Computed values

BEEF-vdW run on B2 LaAg finished: volume per atom = 28.8 Å3/atom; vs experiment: volume = 26.58 Å³/atom (diffraction)
r²SCAN0 run on scheelite-type hafnium germanate finished: elastic stiffness c33 = 370 GPa, elastic stiffness c44 = 94.2 GPa, elastic stiffness c66 = 127 GPa
HSE06 run on chromic oxide (Cr2O3) (space group R-3c) finished: static dielectric constant = 10.3; vs experiment: static permittivity = 13.3
PBEsol run on BaSn5 (space group P6/mmm) finished: ΔHf = -0.36 eV atom⁻¹
r²SCAN+D4 run on Ba9SrTi10O30 (space group P4) finished: a-axis lattice constant = 8.855 Å, c-axis lattice parameter = 8.142 Å
B3LYP run on lithium trivanadate (LiV3O8) (space group P2_1/m) (remark: without LO-TO splitting) finished: highest-frequency Γ mode without LO–TO splitting = 1088 cm^-1
HSEsol run on In2Te3 (space group Imm2) finished: static dielectric constant = 12.3; vs experiment: In2Te3 (α, F-43m): static permittivity = 16
PBEsol run on barium zinc oxysulfide (BaZnOS) (space group Cmcm) finished: a-axis lattice constant = 3.908 Å, b-axis length = 12.770 Å, c-axis lattice parameter = 6.049 Å; vs experiment: a = 3.962, b = 12.854, c = 6.117 Å (240 K, diffraction, on the paper's own axes)